{"compound": "Ti2S3Se", "space_group": "P3m1", "system": "biaxial ε_∥ = -0.8%, (0001) plane", "method": "PBE+D3(BJ)", "strain component in the direction normal to (0001) [%]": 0.369}
{"compound": "CaCu5-type Cu5La", "method": "GGA-PBE", "near-Fermi-level density of states (DOS, window half-width ≈ 0.2 eV) [states/eV per atom]": 0.653}
{"compound": "MgGe2PbO5", "space_group": "P3m1", "system": "under an applied pressure of 1.5 GPa", "method": "rVV10", "unit-cell parameter a [Å]": 3.358, "length of lattice vector c [Å]": 13.39, "ρ_calc [g/cm³]": 5.804, "average distance from each atom to its closest neighbor [Å]": 2.120, "shortest center-to-vertex distance in the Mg coordination polyhedron [Å]": 1.939, "longest Mg bond length in the first coordination shell [Å]": 1.939}
{"compound": "ZnMnTe2", "space_group": "Pmmm", "system": "+1.5% biaxial strain in the (010) plane", "method": "revTPSS", "net spin moment [Bohr magnetons per atom]": 0.0}
{"compound": "AlY2Sc2N5", "space_group": "R3m", "system": "under an applied pressure of 20 GPa", "method": "r²SCAN", "calculated direct band gap [eV]": 1.258}
{"compound": "ZnCdS2", "space_group": "P-4m2", "method": "HSE", "calculated direct band gap [eV]": 2.787}
{"compound": "Y2SSe2", "space_group": "P-6m2", "method": "GW (G₀W₀@PBE)", "calculated band gap E_g [eV]": 2.1}
{"compound": "MoTiSr2S6", "space_group": "I4/m", "method": "MACE-MPA-0 (machine-learned potential)", "Hill shear modulus [GPa]": 27.10, "Young's modulus (Voigt–Reuss–Hill average) [GPa]": 72.23, "C11 [GPa]": 108.3, "C12 [GPa]": 58.35, "C13 [GPa]": 57.00, "C33 [GPa]": 89.89}
{"compound": "CaNi5", "space_group": "P6/mmm", "method": "GGA-PBE", "net spin moment [Bohr magnetons per atom]": 0.4}
{"compound": "CrOBr", "system": "sheet, +1.5% biaxial strain in its plane", "method": "GGA-PBEsol", "average distance from each atom to its closest neighbor [Å]": 2.147, "z_max − z_min of the atomic positions [Å]": 5.258, "shortest center-to-vertex distance in the Br coordination polyhedron [Å]": 2.458, "longest Br bond length in the first coordination shell [Å]": 2.458}
{"compound": "HgCd2MgSe4", "space_group": "Amm2", "method": "GGA-PBE", "hole conductivity effective mass (directional harmonic mean) [m₀]": 0.132, "Hill shear modulus [GPa]": 14.79, "Young's modulus (Voigt–Reuss–Hill average) [GPa]": 39.93}
{"compound": "GaSb (gallium antimonide)", "space_group": "R-3m", "method": "GGA-PBEsol", "remark": "doubtful: the k-mesh, or the interpolation on it, may be too coarse", "volume [A^3/atom]": 23}
{"compound": "Al7P3Sb4", "space_group": "Imm2", "method": "GGA-PBE", "hole conductivity effective mass (directional harmonic mean) [m₀]": 0.248}
{"compound": "TiHfSr2O6", "space_group": "Pmm2", "method": "SevenNet-l3i5 (machine-learned potential)", "volume [A^3/atom]": 13}
{"compound": "Mo5W3N8", "space_group": "P3m1", "system": "+2.4% [0001] uniaxial strain, lateral dimensions fixed", "method": "GGA-PBEsol", "near-Fermi-level density of states (DOS, window half-width ≈ 0.4 eV) [states/eV per atom]": 0.398, "strain-induced change in total energy [meV/atom]": 13.03, "uniaxial stress (tension positive) [GPa]": 17.94}
{"compound": "TaHfPb2O6", "space_group": "Fm-3m", "method": "MACE-MPA-0 (machine-learned potential)", "remark": "without LO-TO splitting", "ω_max(Γ) [cm-1]": 682}
{"compound": "ScTaO4 (scandium tantalate)", "space_group": "P-4m2", "method": "MS2", "calculated band gap E_g [eV]": 2.7}
{"compound": "alpha-Ti", "space_group": "P63/mmc", "system": "at 2 GPa", "method": "GGA-PBE", "ρ_calc [g/cm³]": 4.646, "average distance from each atom to its closest neighbor [Å]": 2.863, "minimum pair distance r_min around Ti sites [Å]": 2.863, "experiment": "Ti (hcp, P63/mmc) at ambient pressure: density 4.49 g/cm³"}
{"compound": "GaIn5P6", "space_group": "P3m1", "system": "uniaxial strain ε = -0.75% along [0001]", "method": "GGA-PBEsol", "conduction-band effective mass [m₀]": 0.07}
{"compound": "AlGaSb2", "space_group": "P-4m2", "system": "biaxial ε_∥ = -3%, (001) plane", "method": "GGA-PBE", "strain component in the direction normal to (001) [%]": 2.650}
{"compound": "GeC3O8", "space_group": "C2", "system": "with the lattice vectors of SiC3O8", "method": "GGA-PBEsol", "calculated direct band gap [eV]": 4.321}
{"compound": "layered Li2MnO3", "space_group": "C2/m", "method": "AM05", "remark": "doubtful", "conduction-band effective mass [m₀]": 3.29}
{"compound": "CrAuF4", "space_group": "P2_1/m", "method": "PBE+U", "unit-cell parameter a [Å]": 6.837, "unit-cell parameter b [Å]": 2.920, "length of lattice vector c [Å]": 10.01, "lattice parameter β (conventional cell) [deg]": 107.9}
{"compound": "Sb4Se3SI4", "space_group": "Pm", "system": "uniaxial strain ε = +2% along [100]", "method": "PBE+D3(BJ)", "hole conductivity effective mass (directional harmonic mean) [m₀]": 0.901, "strain-induced change in total energy [meV/atom]": 0.984, "uniaxial stress (tension positive) [GPa]": 0.540}
{"compound": "trigonal GST-147", "method": "LDA", "volume [A^3/atom]": 30}
{"compound": "MgPtAgGa", "space_group": "F-43m", "system": "at 8 GPa", "method": "GGA-PBEsol", "unit-cell parameter a [Å]": 6.217, "ρ_calc [g/cm³]": 10.97, "average distance from each atom to its closest neighbor [Å]": 2.692, "shortest center-to-vertex distance in the Pt coordination polyhedron [Å]": 2.692, "longest Pt bond length in the first coordination shell [Å]": 2.692, "relative volume variation [%]": -5.367}
{"compound": "HfCrC2", "space_group": "R-3m", "method": "MACE-MPA-0 (machine-learned potential)", "bulk modulus B [GPa]": 268}
{"compound": "rhombohedral graphite (carbon)", "space_group": "R-3m", "system": "initialized in the C2/m phase", "method": "rev-vdW-DF2", "volume [A^3/atom]": 9, "experiment": "volume 8.74 Å³/atom (diffraction)"}
{"compound": "Ti2HfBa3O9", "space_group": "P4mm", "system": "uniaxial strain ε = -1% along [001]", "method": "GGA-PBE", "calculated band gap E_g [eV]": 1.8}
{"compound": "TiSi2TaC4", "space_group": "P3m1", "system": "uniaxial strain ε = -1.5% along [0001]", "method": "GGA-PBE", "volume [A^3/atom]": 12}
{"compound": "MoWN2", "space_group": "P-3m1", "system": "under an applied pressure of 16 GPa", "method": "GGA-PBE", "near-Fermi-level density of states (DOS, window half-width ≈ 0.2 eV) [states/eV per atom]": 0.425, "avg. Fermi velocity v_F [10⁵ m/s]": 7.594}
{"compound": "Na2H3CO4F", "space_group": "P2_1/m", "system": "biaxial ε_∥ = +1%, (010) plane", "method": "vdW-DF-cx", "conduction-band effective mass [m₀]": 0.60}